{"formula": "MgRhPdGa", "sg": "F-43m", "case": "neutral Mg vacancy, 32-atom cell", "xc": "HSE06", "electronic density of states near the Fermi level (within about 0.4 eV) [states/eV per atom]": 0.217}
{"formula": "HfTa2TiO8", "sg": "Cm", "case": "P substituting for O (site 4 of 8), 1 in 24", "xc": "BEEF-vdW", "electronic density of states near the Fermi level (within about 0.4 eV) [states/eV per atom]": 0.269}
{"formula": "NbRu₂Al", "sg": "Fm3̄m", "case": "tungsten substitutional on niobium (WNb), 1 in 8", "xc": "HSE06", "electronic density of states near the Fermi level (within about 0.4 eV) [states/eV per atom]": 0.147}
{"formula": "Sr2Mg2Ag3AuZn2", "sg": "C2", "xc": "optB88-vdW", "electronic density of states near the Fermi level (within about 0.4 eV) [states/eV per atom]": 0.478}
{"formula": "Fe2PtPdSi2", "sg": "P4mm", "case": "Zn substituting for Fe, 1 in 8", "xc": "WC", "electronic density of states near the Fermi level (within about 0.4 eV) [states/eV per atom]": 0.640, "spin polarization P close to the Fermi level [%]": -63.28, "total magnetization of the cell [μ_B]": 11.25, "largest single-site spin moment (m_max) [μ_B]": 2.245}
{"formula": "L21 NbCo₂Al", "xc": "LDA", "electronic density of states near the Fermi level (within about 0.4 eV) [states/eV per atom]": 0.802, "spin polarization P close to the Fermi level [%]": 0.28, "largest single-site spin moment (m_max) [μ_B]": 0.749, "expt.": "ordered moment = 0.67 μB (for Co)"}
{"formula": "Fe₃Co₂Pt₃Ni₄", "sg": "Pm", "case": "palladium substitutional on nickel (PdNi) (next to 4 Fe, 5 Ni and 3 Pt), 1 in 8", "xc": "r2SCAN", "electronic density of states near the Fermi level (within about 0.4 eV) [states/eV per atom]": 0.552, "spin polarization P close to the Fermi level [%]": -43.90, "total magnetization of the cell [μ_B]": 34.29, "largest single-site spin moment (m_max) [μ_B]": 3.319}
{"formula": "Ni₃ZnSi₂", "sg": "P6/mmm", "case": "neutral zinc-site vacancy (VZn), 36-atom cell", "xc": "r2SCAN", "electronic density of states near the Fermi level (within about 0.4 eV) [states/eV per atom]": 0.433}
{"formula": "CrPd₁₄Ag", "sg": "P4/mmm", "case": "neutral boron interstitial defect (Bᵢ), 32-atom cell", "xc": "SCAN+rVV10", "electronic density of states near the Fermi level (within about 0.4 eV) [states/eV per atom]": 1.099, "spin polarization P close to the Fermi level [%]": 25.26, "total magnetization of the cell [μ_B]": 3.618, "largest single-site spin moment (m_max) [μ_B]": 3.279}
{"formula": "In₃Sn", "sg": "P4/mmm", "xc": "PBEsol", "remark": "doubtful", "electronic density of states near the Fermi level (within about 0.4 eV) [states/eV per atom]": 0.467}
{"formula": "BaCuSn", "sg": "P6̄m2", "case": "nickel substitutional on copper (NiCu), 1 in 8", "xc": "PBEsol", "electronic density of states near the Fermi level (within about 0.4 eV) [states/eV per atom]": 0.772}
{"formula": "TiNb₂Mo₅", "sg": "I4/mmm", "case": "hafnium substitutional on titanium (HfTi), 1 in 4", "xc": "r2SCAN", "electronic density of states near the Fermi level (within about 0.4 eV) [states/eV per atom]": 0.759}